Compound, Symmetry, System, Functional, Remark, Result, measured
(11-20) ScTlS2 surface, "P63/mmc, hexagonal", 9.5 Å thick film, GGA-PBE, -, theoretical minimum direct band gap 1.464 eV, -
(0001) trigonal tellurium surface, "P3121, trigonal", 11.9 Å thick film, GGA-PBEsol, doubtful: it includes the strain energy of another functional's geometry, surface energy γ 0.37 J m-2, -
Sr3As4, Fdd2, "(010) surface, 8.9 Å film", r²SCAN, -, electron affinity χ 2.48 eV, -
rhombohedral antimony telluride, -, "sheet, 1 layer thick", HSEsol, -, theoretical energy band gap 1.02 eV, "bulk Sb2Te3 (layered quintuple-layer structure, R-3m): band gap = 0.2 eV (scanning tunneling spectroscopy)"
clausthalite (lead selenide), -, "I on the Se site (ISe), site fraction 1/16", GGA-PBEsol, doubtful, substitution energy E_sub 0.01 eV, -
Sb2BiBrI2, "P21, monoclinic", -, PET-MAD-S 1.6+D3(BJ) (machine-learned potential), doubtful: it relaxed to a cell whose proportions differ from the given one's by over 8%; without LO-TO splitting, highest optical phonon frequency at Γ 160 cm^-1, -
Ni2Al5, C2/m, "(100) surface, 8.9 Å film", GGA-PBEsol, -, ⟨dNN⟩ 2.426 angstrom; slab thickness between the outermost nuclei 7.780 angstrom; shortest interatomic distance 2.360 angstrom, -
Ba3SrSi8, "R32, rhombohedral", "Zn on the Si site (ZnSi) (site 2 of 2), site fraction 1/16", GGA-PBEsol, -, theoretical occupied-unoccupied gap 0.000 eV, -
HfNbAl6, "C2/m, monoclinic", -, r²SCAN, -, DOS near EF (about ±0.2 eV) 0.255 states/eV per atom, -
Ga2TeSe, -, "neutral Ga-on-Se antisite in a sheet, 36-atom cell", GGA-PBEsol, doubtful, vacuum work function 4.92 eV, -
(10-10) wurtzite cadmium telluride surface, "P63mc, hexagonal", 8.1 Å thick film, GGA-PBE, -, electron affinity χ 3.97 eV, "CdTe (zinc blende, F-43m): electron affinity = 4.28 eV (300 K)"
HfWNi4, -, "(100) film, film thickness ca. 8 Å, Miller indices {001} in the underlying tetragonal lattice, Fe substitution at the outermost Ni positions", GGA-PBEsol, -, ⟨dNN⟩ 2.505 angstrom; thickness t measured between outermost atomic centres 6.558 angstrom; first-neighbor distance from a substitutional site to the film's host atoms 2.436 angstrom, -